NbS2Cl2 (C2/m): calculated and measured properties

Band gap
- calculated, r2SCAN0, on the r2SCAN+rVV10 structure: 3.32 eV
- calculated, r2SCAN: 1.71 eV
- calculated, HSE06: 2.40 eV
- calculated, evGW0: 2.88 eV
- calculated, GW (G0W0 from PBEsol): 2.44 eV
- calculated, mBJ, on the r2SCAN+rVV10 structure: 1.84 eV
- calculated, PBEsol: 1.43 eV
- calculated, PBE0: 3.15 eV
- calculated, PBEsol-1/2, on the r2SCAN+rVV10 structure: 1.61 eV
- calculated, HISS, on the r2SCAN+rVV10 structure: 2.83 eV
- calculated, GW (G0W0 from PBE): 2.58 eV
- calculated, LDA: 1.24 eV
- calculated, optB88-vdW: 1.21 eV
- calculated, PBE0@PBE: 2.93 eV
- lab: 1.89 eV (single crystal, 298 K, indirect, optical absorption)

Volume
- calculated, r2SCAN0: 22.93 Å³/atom
- calculated, optB86b-vdW: 21.58 Å³/atom
- calculated, r2SCAN+D3(BJ): 21.47 Å³/atom
- calculated, PBE+D3(BJ): 21.05 Å³/atom
- calculated, r2SCANh: 23.01 Å³/atom
- calculated, LDA: 20.05 Å³/atom
- calculated, LAK: 22.82 Å³/atom
- calculated, PBE+D3: 21.34 Å³/atom
- calculated, vdW-DF-cx: 21.49 Å³/atom
- calculated, PBEsol: 22.86 Å³/atom
- calculated, PET-OMAD-S+D3(BJ) (machine-learned potential): 19.75 Å³/atom
- calculated, r2SCAN: 23.02 Å³/atom
- calculated, PET-MAD-S 1.6+D3(BJ) (machine-learned potential): 21.48 Å³/atom
- calculated, SevenNet-0+D3(BJ) (machine-learned potential): 19.94 Å³/atom
- lab: 21.90 Å³/atom (diffraction)
- lab: 21.75 Å³/atom (diffraction)

Density
- calculated, r2SCAN+D4: 3.44 g/cm³
- calculated, HSEsol: 3.28 g/cm³
- calculated, r2SCAN+D3: 3.5 g/cm³
- calculated, vdW-DF3-opt2: 3.55 g/cm³
- calculated, r2SCAN: 3.28 g/cm³
- calculated, vdW-DF-cx: 3.52 g/cm³
- calculated, PBE+D3(BJ): 3.593 g/cm³
- calculated, HSE06+D3: 3.67 g/cm³
- calculated, r2SCAN+D3(BJ): 3.501 g/cm³
- calculated, optB86b-vdW: 3.51 g/cm³
- calculated, r2SCAN+rVV10: 3.5 g/cm³
- lab: 3.45 g/cm³ (monoclinic, X-ray density)